DFT results

[GGA-PBEsol] monoclinic Pt2CoNi4Al7 in Pm, No. 6: volume = 12.4 Å³ per atom
[GGA-PBEsol] tetragonal BeMg3S4 in I-42m, No. 121 (remark: doubtful: it relaxed to a cell whose proportions differ from the given one's by over 8%): volume = 20.2 Å³ per atom
[r2SCAN+rVV10] tetragonal FeMoO4Cl in P4/nmm, No. 129 (remark: not the ground state): volume = 16.6 Å³ per atom; vs expt.: volume 16.24 Å³/atom (diffraction)
[r²SCAN] rhombohedral Cd4HgSTe4 in R3m, No. 160: volume = 33.2 Å³ per atom
[rigid-ion Morse (force field)] θ-Al2O3: volume = 8.9 Å³ per atom; vs expt.: volume 9.37 Å³/atom (diffraction)
[r²SCAN] Sc2Pt2Se7 in Fd-3m: volume = 22.3 Å³ per atom
[HSEsol] Sc6PtS2 in P-62m: volume = 18.5 Å³ per atom
[r²SCAN] tetragonal BaLaZrTiN5 in I4/mmm, No. 139: volume = 15.3 Å³ per atom
[r²SCAN] cubic Zn3PbS4 in Pm-3m, No. 221: volume = 19.0 Å³ per atom
[PET-OMat-S (machine-learned potential)] monoclinic MgSc5Cu4Ni2 in Cm, No. 8: volume = 16.5 Å³ per atom
[SevenNet-0 (machine-learned potential)] orthorhombic V3CrRh20 in Fmm2, No. 42: volume = 14.0 Å³ per atom
[r²SCAN] monoclinic Ba2VS4 in P2_1/m, No. 11: volume = 27.7 Å³ per atom
[r2SCAN+rVV10] monoclinic SrW2O6 in C2/m, No. 12: volume = 13.8 Å³ per atom
[GGA-PBEsol] B1 AlP: volume = 16.0 Å³ per atom
[GGA-PBEsol] hexagonal MoRuGe in P-6m2, No. 187: volume = 14.3 Å³ per atom
[HSE06+D3] rhombohedral In8Se7S in R3m, No. 160: volume = 29.9 Å³ per atom
[GGA-PBEsol] orthorhombic TiNiGe in Pnma, No. 62: volume = 13.5 Å³ per atom
[r2SCAN+SOC] orthorhombic WPt2 in Cmcm, No. 63: volume = 15.2 Å³ per atom
[DFT-LDA] AlBN2 in P3m1: volume = 8.0 Å³ per atom
[SevenNet-l3i5 (machine-learned potential)] Cu3Sn in Pm-3m: volume = 14.5 Å³ per atom; vs expt.: Cu3Sn (Cmcm): volume 14.29 Å³/atom (293 K, diffraction)
[MS2] Cs2TaCl6 in P-3m1: volume = 30.5 Å³ per atom; vs expt.: Cs2TaCl6 (Fm-3m): volume 30.10 Å³/atom (200 K, diffraction)
[HSE] monoclinic NaLa2TlSeS3 in Pm, No. 6: volume = 28.7 Å³ per atom
[PET-OMat-S (machine-learned potential)] monoclinic IrPt4NiSi4 in Pm, No. 6: volume = 14.6 Å³ per atom
[HSE] tetragonal Sr3PbTe4 in P4/mmm, No. 123: volume = 36.8 Å³ per atom
[MACE-MPA-0 (machine-learned potential)] VSiO3 in C2/c (remark: not the ground state): volume = 11.1 Å³ per atom
[MACE-MPA-0 (machine-learned potential)] tetragonal YRhNiB2C in I-4m2, No. 119: volume = 11.7 Å³ per atom
[r2SCAN+D3(BJ)] monoclinic HfZrS6 in Pm, No. 6: volume = 20.5 Å³ per atom
[DFT-LDA] orthorhombic SrHfO3 in Cmcm, No. 63: volume = 19.9 Å³ per atom
[r²SCAN] beta1-K2UF6: volume = 15.3 Å³ per atom; vs expt.: volume 15.49 Å³/atom (diffraction)
[r2SCAN+D3(BJ)] monoclinic In2S5 in C2/m, No. 12: volume = 23.6 Å³ per atom
[GGA-PBEsol] cubic Pd6Ag2B in Fm-3m, No. 225: volume = 14.3 Å³ per atom
[PET-MAD-S 1.6+D3(BJ) (machine-learned potential)] Cu4ZnCdSi2S4Se4 in P1: volume = 19.7 Å³ per atom